Compound; Symmetry; Case; Functional; Remark; Result; measured
TaVSn2; I4mm, tetragonal; -; hybrid DFT (HSE06); -; formation energy 0.00 eV per atom; -
Ir7Rh; Fm-3m, cubic; -; WC; doubtful: it includes the strain energy of another functional's geometry; formation energy 0.00 eV per atom; -
ordered InSe0.75S0.25; Pm, monoclinic; -; HSE06+D3(BJ); -; volume 27.6 Å³ per atom; -
SrAgLiGe2; I-4m2, tetragonal; -; DFT-PBEsol; -; formation energy -0.46 eV per atom; -
Gd2N; R-3m, rhombohedral; -; DFT (r2SCAN); -; lowest optical phonon at the zone centre (negative if imaginary) 90.87 cm⁻¹; -
CoIr3Sb4Te4; R3, rhombohedral; biaxial ε_∥ = +1.2%, (0001) plane; DFT (r2SCAN); -; calculated smallest direct gap 1.031 eV; -
La2PtAu; P4/mmm; -; hybrid DFT (HSE06); -; bulk modulus 78 GPa; -
TiTaNb4N6; P-6m2; -; DFT-PBEsol; -; "elastic constant C33 670.3 GPa; elastic constant C44 179.3 GPa; Poisson's ratio (Hill average) 0.251; longitudinal speed of sound in a polycrystal 8.085 km/s; transverse speed of sound in a polycrystal 4.659 km/s; elastic Debye temperature 708.9 K"; -
c-Si; -; -; GFN1-xTB (tight binding); -; volume 22.0 Å³ per atom; volume = 20.02 Å³/atom (diffraction)
AlNbO4; Cmmm; -; MACE-MPA-0+D3(BJ) (machine-learned potential); -; lowest optical phonon at the zone centre (negative if imaginary) 50.28 cm⁻¹; -
Al4P2AsSb; Amm2, orthorhombic; -; GFN1-xTB (tight binding); without LO-TO splitting; highest zone-center phonon 414 cm⁻¹; -
Y2ZnIn; P4/mmm, tetragonal; uniaxial [001] strain of +2.4%; hybrid DFT (HSE06); -; lowest optical phonon at the zone centre (negative if imaginary) 100.7 cm⁻¹; -
MgNb2B6; P6/mmm, hexagonal; -; DFT (r2SCAN); -; phonon-limited resistivity at 300 K 12.7 μΩ cm; -
ordered Ge0.25Si0.75; R-3, rhombohedral; biaxial ε_∥ = +1%, (0001) plane; DFT (r2SCAN); -; strain normal to the (0001) plane -0.411 %; -
AcZn2PAs3N; Cm, monoclinic; -; DFT (r2SCAN); -; volume 21.1 Å³ per atom; -
Na2MgZnSTe2; Cm, monoclinic; -; DFT (r2SCAN); doubtful; hole mass (harmonic mean over directions) 0.574 m_e; -
La2Se2HF; P-6m2, hexagonal; -; DFT (r2SCAN); -; "lattice constant a 4.182 Å; lattice constant c 8.149 Å; density 6.131 g/cm³; mean distance to the nearest neighbour 2.655 Å; mean distance from Se to its 12 nearest neighbours 3.159 Å"; -
ScInAlN3; P3m1, trigonal; at p = 4 GPa; DFT (r2SCAN); -; "lowest optical phonon at the zone centre (negative if imaginary) 141.2 cm⁻¹; mean lattice thermal conductivity at 300 K 11.33 W/(m K); lattice thermal conductivity across the c axis at 300 K 11.89 W/(m K); lattice thermal conductivity along the c axis at 300 K 10.22 W/(m K); mean lattice thermal conductivity at 300 K with a single isotope of each element 11.34 W/(m K)"; -
Ba2CuPdGe6; Amm2; -; DFT-PBEsol; without LO-TO splitting; highest zone-center phonon 209 cm⁻¹; -
VCuZn6; P4/mmm, tetragonal; -; TASK; -; calculated band gap 0.00 eV; -
Cd5ZnSSe5; R3, rhombohedral; +1% (0001) biaxial strain, out-of-plane dimension fixed; PET-OMAD-S (machine-learned potential); -; lowest optical phonon at the zone centre (negative if imaginary) 37.18 cm⁻¹; -
AuNi2; I4/mmm, tetragonal; -; DFT-PBEsol; -; volume 12.7 Å³ per atom; -
F; P63/m; at 1 GPa; HSE06+D3; doubtful: the pseudopotential, basis or grid may have caused an error; volume 15.4 Å³ per atom; -
monoclinic wolframite-type CuWO4; P2/c; +3% biaxial strain in the (010) plane, other dimensions held; DFT (r2SCAN); "not the ground state; doubtful: two programs disagree under PBEsol"; "energy relative to the unstrained cell 17.54 meV/atom; mean in-plane stress, positive in tension 7.996 GPa"; -